First-principles data

HfZr2TiN4 [P2/m], +2.4% biaxial strain in the (001) plane | GGA-PBEsol | calculated VBM–CBM gap: 0.00 eV
BaSrHfTiO6 [F-43m] | r²SCANh | calculated VBM–CBM gap: 3.79 eV
ordered Si<sub>0.5</sub>Sn<sub>0.5</sub> [Fmmm], ε<sub>biax</sub> = -3.6% in the (010) plane, all other strains zero | HSE | calculated VBM–CBM gap: 0.00 eV
CGeSi<sub>4</sub> [Imm2], ε_[100] = -3%, uniaxial | GGA-PBEsol | calculated VBM–CBM gap: 0.00 eV
cinnabar cadmium telluride, lattice parameters set to HgTe values | HSE06@PBE | calculated VBM–CBM gap: 0.93 eV [experiment: unstrained CdTe (F-43m): band gap = 1.44 eV (298 K)]
ordered Ga<sub>0.25</sub>Al<sub>0.75</sub>N [Pm], (010) in-plane biaxial strain of -1% | GGA-PBEsol | calculated VBM–CBM gap: 3.54 eV [experiment: Ga0.25Al0.75N (alloy, wurtzite, P63mc): band gap = 5.25 eV (film, 300 K, deep-UV photoluminescence)]
Sr3HfTi2O9 [P-3m1] | mBJ | calculated VBM–CBM gap: 3.30 eV
MgZnO2 [P3m1], +1% biaxial strain in the (10-10) plane | GGA-PBE | calculated VBM–CBM gap: 1.65 eV [experiment: MgZnO2 (alloy, P63mc): band gap = 4.5 eV (film)]